- NaInO2 in R-3m: DFT (PBEsol) calculated Eg^dir 0.903 eV; vs experiment: NaInO2 (rhombohedral delafossite, R-3m): band gap = 3.9 eV (powder, diffuse reflectance spectroscopy)
- W, biaxial ε∥ = -2%, (111) plane: DFT (PBEsol) DOS within ~0.2 eV of EF 0.463 states/eV per atom, ⟨vF⟩ 8.417 10⁵ m/s, Drude ħω_p (rms average over x, y and z) 8.072 eV, ab-plane unscreened plasma frequency 8.085 eV, free-carrier plasma energy in the c direction 8.045 eV, direction-averaged resistivity scaling figure of merit (ρ0λ) 7.469 10⁻¹⁶ Ω m²; vs experiment: W (Im-3m): product of resistivity and mean free path = 10.1 10⁻¹⁶ Ω m² (film, by Fuchs' model, Fuchs-Sondheimer fit of resistivity against thickness); unstrained W (Im-3m): plasma energy = 6.2 eV (295 K, Drude fit), plasma energy = 6.41 eV (Drude fit by eye to infrared optical constants), plasma energy = 6.4 eV